Computed values

Crystal  Space group  Case  Functional  Vacuum work function [eV]  measured
Au₂Y(1 1 2) surface  I4/mmm  -  r2SCAN+rVV10  3.31  -
AlNaSi(0 0 1) surface  P4/nmm  -  r2SCAN meta-GGA  2.14  -
Au₂Nb(112̄2) surface  P6/mmm  -  r2SCAN meta-GGA  4.74  -
Pt₂Si (diplatinum silicide)  I4/mmm  (1 1 2) facet  r2SCAN+rVV10  5.31  Pt2Si (I4/mmm): work function 5.6 eV
face-centered cubic thorium(1 0 0) surface  -  -  DFT (PBE)  3.41  Th (Fm-3m): work function 3.38 eV (thermionic)
antiperovskite SnBa₃O(1 1 0) surface  Pm3̄m  -  r2SCAN+rVV10  1.70  -
BaCo2Si2  I4/mmm  (001) surface, no spin  DFT (PBE)  1.58  -
Ir₃Lu(1 1 1) surface  Pm3̄m  -  DFT (PBE)  4.14  -
hexagonal close-packed lutetium(101̄1) surface  -  -  DFT (PBE)  3.26  Lu (P63/mmc): work function 3.3 eV (experimental value quoted from Michaelson's 1977 compilation)
PdZrGe(1 0 1) surface  Pnma  -  r2SCAN+rVV10  3.85  -
WNiP  Pnma  (111) surface, no spin  r2SCAN meta-GGA  4.52  -
MgBaSi(0 0 1) surface  P4/nmm  -  r2SCAN+rVV10  1.73  -